Measurements on undoped SnS2 (P-3m1) find a band gap of 2.28 eV (single crystal, XPS and inverse photoemission). With DD-r²SCANH, we obtain for the point defect Pb_Sn in SnS2 in No. 141 (1/8 substitution) a calculated widest gap near the Fermi level of 1.470 eV and a calculated gap between filled and empty levels of 1.470 eV.

Calculations on the point defect Ni_Ir in Ru2IrCo in No. 187 (25% Ni substitution) with TM (remark: doubtful) yield a net spin moment of the cell of 4.001 μB.

With rVV10, we obtain for a sheet of HgTeCl in No. 2 (thickness of 2 layers) a hole mass (harmonic mean over directions) of 0.202 m_e.

With DFT-PBEsol, we obtain for Ag substituting for Al in ZnAl2O4 spinel in Fd-3m (1 in 8) (remark: doubtful: the moment doesn't fit the electron count, so bands are partly filled on this k-mesh) a net spin moment of the cell of 1.541 μB and a largest spin moment on one atom of 0.565 μB.

With rVV10, we obtain for W2IrRh5 in No. 38 a density of states within about 0.4 eV of the Fermi level of 0.700 states/eV per atom.

Calculations on Pt2Pd(110) in No. 139 (3.9-Å-thick slab) with PBEsol+DMFT yield a largest lasting moment of a d shell in the paramagnet of 0.076 μB, a largest instantaneous moment of a d shell of 0.766 μB and a mass enhancement of the quasiparticles of 1.041.

With mBEEF, we obtain for MgAgSe2O6 in No. 12 a density of states within about 0.4 eV of the Fermi level of 0.210 states/eV per atom.

Calculations on MgScAu2Si2(11-20) in No. 187 (4.2-Å-thick slab) with DFT-PBEsol yield a calculated band gap of 0.00 eV.

With DFT (r2SCAN), we obtain for Nb2CrFe3(10-10) in No. 194 (8.3-Å-thick slab) (remark: doubtful) a work function of 4.22 eV.

Calculations on the point defect As_O in rhombohedral BiFeO3 in No. 161 (1/18 substitution) with SCAN+rVV10 yield a net spin moment of the cell of 0.997 μB and a largest spin moment on one atom of 3.953 μB.

With DFT-PBEsol, we obtain for LaAuCuGa2(110) in No. 129 (8.7-Å-thick slab) (remark: doubtful) a density of states within about 0.2 eV of the Fermi level of 0.525 states/eV per atom.

With DFT (r2SCAN), we obtain for Li12Bi3Sb in Imm2 a volume of 20.5 Å³ per atom.

Calculations on AuZn4Ga(110) in No. 123 (9.7-Å-thick slab) with DFT (r2SCAN) yield a mean distance to the nearest neighbour of 2.587 Å, a distance between the film's outermost nuclei of 7.567 Å and a shortest distance between two atoms of 2.561 Å.

With DFT-PBEsol, we obtain for the (100) surface of RbBa2TaO5 in Immm (6.1 Å film) an electron affinity of 1.41 eV.

Calculations on the neutral point defect Va_O (site 4 of 4) in BaPbSn2O6 in No. 25 (40-site supercell, all Δμ = 0 relative to the elemental phases) with DFT (LDA) (remark: doubtful: it includes the strain energy of another functional's geometry) yield a formation energy of 4.50 eV.

With rev-vdW-DF2, we obtain for Ge8Se5S3 in Cm a volume of 25.0 Å³ per atom.